DFT results

| Crystal | Symmetry | Case | Method | Remark | Result | experimental value |
|---|---|---|---|---|---|---|
| D019 InTi₃ | P6₃/mmc | molybdenum incorporated on the titanium sublattice (Mo_Ti), 1 out of 18 | HSE06 | - | electronic density of states near the Fermi level (within about 0.4 eV) 0.664 states/eV per atom | - |
| Sn₃Cu₂AuPd₆ | Pmmm | gallium incorporated on the copper sublattice (Ga_Cu), 12.5% Ga doping | r2SCAN | - | electronic density of states near the Fermi level (within about 0.4 eV) 0.433 states/eV per atom | - |
| ScZn2Ge | P4/mmm | neutral Sc-on-Ge antisite, 32-atom cell | r2SCAN+rVV10 | - | electronic density of states near the Fermi level (within about 0.4 eV) 0.392 states/eV per atom | - |
| Fe₄ZrP₂ | P4₂/mnm | oxygen incorporated on the phosphorus sublattice (O_P), 1 out of 8 | HSE06 | doubtful: it relaxed to a cell whose proportions differ from the given one's by over 8% | electronic density of states near the Fermi level (within about 0.4 eV) 0.293 states/eV per atom; spin polarization around the Fermi energy -29.05 %; M_tot per cell 44.73 μ_B; maximum site-projected spin moment 3.110 μ_B | - |
| Bi₂HgHf₆ | P6̄2m | - | HSE06 | - | electronic density of states near the Fermi level (within about 0.4 eV) 0.420 states/eV per atom | - |
| RhLaBa₂O₆ | Fm3̄m | chlorine incorporated on the oxygen sublattice (Cl_O), 1 out of 18 | HSE06 | doubtful: the cell isn't fully relaxed | electronic density of states near the Fermi level (within about 0.4 eV) 0.010 states/eV per atom; M_tot per cell 5 μ_B; maximum site-projected spin moment 1.114 μ_B | - |
| Co₄RhTa | F4̄3m | - | optB86b-vdW | - | electronic density of states near the Fermi level (within about 0.4 eV) 1.392 states/eV per atom; spin polarization around the Fermi energy -54.37 %; maximum site-projected spin moment 1.350 μ_B | - |
| InZn₄Pt₃La₂ | P4̄m2 | neutral lanthanum interstitial (Laᵢ), calculated in a cell of 30 atoms | HSE06 | - | electronic density of states near the Fermi level (within about 0.4 eV) 0.460 states/eV per atom | - |
| Ir₃Ru | I4/mmm | - | r2SCAN+rVV10 | - | electronic density of states near the Fermi level (within about 0.4 eV) 0.838 states/eV per atom | - |
| triclinic WCuO₄ | - | - | PBEsol | not the ground state | electronic density of states near the Fermi level (within about 0.4 eV) 0.209 states/eV per atom; spin polarization around the Fermi energy -23.85 %; maximum site-projected spin moment 0.607 μ_B | ordered moment = 0.67 μB (for Cu) |
| Sn4BiP2 | C2/m | - | PBEsol+D3(BJ) | - | electronic density of states near the Fermi level (within about 0.4 eV) 0.429 states/eV per atom | - |
| Co₆NbTi | P6̄m2 | tungsten incorporated on the niobium sublattice (W_Nb), 1 out of 6 | optPBE-vdW | - | electronic density of states near the Fermi level (within about 0.4 eV) 1.265 states/eV per atom | - |